Calculated properties

TiTaC2 (I41/amd) by G0W0@r2SCAN -> lifetime of electrons at 2 eV by G0W0 6.9 fs, inelastic mean free path of electrons at 2 eV by G0W0 2.5 nm, inelastic mean free path of electrons at 5 eV by G0W0 1.0 nm, lifetime of holes at 2 eV by G0W0 15.6 fs, inelastic mean free path of holes at 2 eV by G0W0 11.8 nm
CsRu(CN)3 (R3m) by r2SCAN+rVV10 -> formation energy -0.28 eV per atom
Sr2Ti5O12 (Amm2) by r2SCAN, of the electrons alone, at long wavelengths -> birefringence 0.047, refractive index 2.344
Fe2NiPd (P4/mmm) by phonons alone in PBEsol, with the spins held in order, at 300 K -> phonon-limited resistivity at 300 K 2.30 μΩ cm, phonon-limited mean free path of electrons at 300 K 62.8 nm
δ-zirconium dihydride, (110)-oriented surface by r2SCAN -> work function 3.32 eV
TiFe2BeSi2 (C2/m) by r2SCAN -> bulk modulus 147 GPa
RbBaTiNbO6 (Imm2) by r2SCAN -> volume 13.4 Å³ per atom
La3YO6 (R-3) by HSE06 -> volume 17.4 Å³ per atom
Sn4O7F (Imm2), pair: F O by a learned potential -> cost of the cheapest exchange of two atoms by a learned potential, in cells that it relaxed and DFT didn't -0.85 eV, height of the lowest other order in the smallest cells, or in any if it lies clearly below the crystal, by a learned potential, in cells that it relaxed and DFT didn't -23 meV per atom
Cu2ZnSiTe3S (Cm) by HSE06 -> volume 24.5 Å³ per atom
NiSiO3 (C2/c) by HSE06 (remark: without scattering by spins) -> lattice thermal conductivity along a at 300 K by the Boltzmann equation in HSE06 4.08 W/(m K), lattice thermal conductivity along b at 300 K by the Boltzmann equation in HSE06 3.30 W/(m K), lattice thermal conductivity along c at 300 K by the Boltzmann equation in HSE06 7.68 W/(m K), mean lattice thermal conductivity with one isotope of each element at 300 K by the Boltzmann equation in HSE06 5.12 W/(m K), lattice thermal conductivity in its best direction at 300 K by the Boltzmann equation in HSE06 7.94 W/(m K)
PbZnTe2 (R3m) by HSE06 -> volume 33.3 Å³ per atom
MnP-type tungsten phosphide (Pnma) by the Boltzmann equation for a metal (r2SCAN, scaled by Ziman's formula, with PBEsol's spin-orbit correction) -> phonon-limited resistivity at 77 K by Ziman's formula in r2SCAN, with any correction for spin-orbit coupling 6.25 μΩ cm
half-Heusler MgCuSn by r2SCAN -> volume 19.6 Å³ per atom; vs experiment: volume 20.09 Å³/atom (diffraction)
Tm3As2S3 (I4/mmm) by r2SCAN -> volume 20.8 Å³ per atom
PbSn2GeTe4 (Cm), (010) surface by r2SCAN+rVV10 -> surface energy 0.42 J/m²
ZrTi4Sn3O16 (Pc) by HSE06, on the structure from r2SCAN, of the electrons alone, at long wavelengths -> birefringence in HSE06 0.047, refractive index in HSE06 2.172
HoCuO3 (Pnma) by r2SCAN+U -> density 8.27 g/cm³, energy above competing phases 62 meV/atom
KCuCdTe2 (Pnma) by HSE06 -> formation energy -0.65 eV per atom
akimotoite (magnesium metasilicate) (R-3) by HSE06 -> formation energy -2.83 eV per atom; vs experiment: formation enthalpy -1509 kJ/mol (akimotoite, 298 K)
Nd2Zr3O9 (P-1), start: r²SCAN by GW (G0W0@r2SCAN) (remark: 4f levels left out) -> calculated band gap 5.63 eV
Li2Fe4B5 (Fmmm) by PBEsol -> volume 8.9 Å³ per atom
Ga2GeO5 (C2/m) by r2SCAN, for its lowest face -> surface energy 0.42 J/m², ionisation energy of the face 7.40 eV
NbMoO5 (Cm) by r2SCAN+U -> formation energy -2.46 eV per atom